DFT results

## Nb₂LiNaO₆ (R3), -2% (0001) biaxial strain
PBEsol results
(0001) out-of-plane strain: 1.332 %

## BiPbO2 (P63/mmc)
revPBE results
remark: doubtful: it includes the strain energy of another functional's geometry
formation energy per atom: -0.7 eV/atom

## K₄Cs (C2/m)
LDA results
remark: without LO-TO splitting
highest phonon wavenumber at q = 0 (without LO–TO splitting): 76 cm⁻¹

## tungsten digermanide (I4/mmm), under 1.5 GPa pressure
PBEsol results
DOS near EF (about ±0.2 eV): 0.279 states/eV per atom
average Fermi velocity: 4.658 10⁵ m/s

## BiSb3SeTe5 (Cm)
r2SCAN+rVV10 results
remark: doubtful: the gap is so narrow that the bands may be inverted
effective mass of electrons: 0.12 m_e

## Ge₂Bi₂Te₅ (Cm)
PW91 results
remark: doubtful: it includes the strain energy of another functional's geometry
formation energy per atom: -0.1 eV/atom
lab value: Ge2Bi2Te5 (P-3m1): formation enthalpy = -210 kJ/mol (powder, 298 K, EMF of concentration cells)

## AlGaInN₃ (P3m1), -0.75% (112̄0) biaxial strain
PBE results
lowest ω_opt(Γ) (< 0 if imaginary): 116.2 cm⁻¹
average ε∞: 7.822
long-wavelength index of refraction (isotropic average): 2.797

## MnKS₂ (C2/c)
HSEsol results
total magnetic moment per atom: 0.5 Bohr magnetons per atom

## LaCu2 (P6/mmm)
PBE results
remark: without LO-TO splitting
highest phonon wavenumber at q = 0 (without LO–TO splitting): 167 cm⁻¹

## bct indium metal, under 1 GPa pressure
RPBE results
volume: 28 Å³/atom
lab value: In (I4/mmm) at ambient pressure: volume = 26.02 Å³/atom (diffraction)

## HgLi (P6̄m2)
PET-OMat-S (machine-learned potential) results
volume: 21 Å³/atom
lab value: HgLi (Pm-3m): volume = 17.76 Å³/atom (diffraction)

## CoAgGe₂O₆ (C2/c)
PBE+U results
largest local magnetic moment (spin contribution): 3.070 μB

## In2Al2PAs3 (Pm)
r²SCAN results
calculated band-gap energy: 1.3 eV

## AlInPAs (R3m), +1.6% biaxial strain in the (11-20) plane
PBE results
volume: 25 Å³/atom

## In₂BP₃ (P3m1)
LDA results
DOS near EF (about ±0.2 eV): 0.030 states/eV per atom

## NaRbF₂ (R3̄m), same cell size and shape as CsNaF₂
PBE results
mean nearest-neighbour distance: 2.657 Å
Rb-site bond length averaged over the 6 nearest neighbours: 2.866 Å

## YCI, ultrathin sheet, uniaxial ε = +2.25% along the shortest lattice translation
PBEsol results
transverse in-plane strain ε_trans: -0.367 %

## CoNi3Si8 (Cmmm), +0.5% biaxial strain in the (001) plane
WC results
DOS near EF (about ±0.4 eV): 0.204 states/eV per atom
strain energy: 0.635 meV per atom
average of the two in-plane principal stresses (tension taken as positive): 1.510 GPa

## ReWS₂Se₂, ultrathin sheet
PBE results
mean nearest-neighbour distance: 2.443 Å
separation of the outermost nuclei along the surface normal: 3.608 Å
a-axis lattice constant: 3.217 Å
lattice constant b: 11.36 Å
Re-site bond length averaged over the 6 nearest neighbours: 2.459 Å

## Al₄AgNiIr₂ (Cmmm)
SevenNet-0 (machine-learned potential) results
Hill-averaged shear modulus GH: 31.32 GPa
Hill-averaged Young's modulus: 88.08 GPa

## GaAlAs2 (Cm), Cm order
PBE results
calculated density: 4.304 g/cm³
mean nearest-neighbour distance: 2.484 Å
a-axis lattice constant: 13.35 Å
lattice constant b: 8.112 Å
cell length c: 9.691 Å
angle between the a and c axes of the conventional cell: 133.5 °

## ScTaO4 (P21/c)
r²SCAN results
hole effective mass (harmonic mean over directions): 2.519 m_e

## AlInO₃ (R32)
PBEsol results
effective mass of electrons: 0.25 m_e

## SnBa₂ (Pnma), +4.5% strain applied along the [001] axis
MACE-MPA-0 (machine-learned potential) results
volume: 44 Å³/atom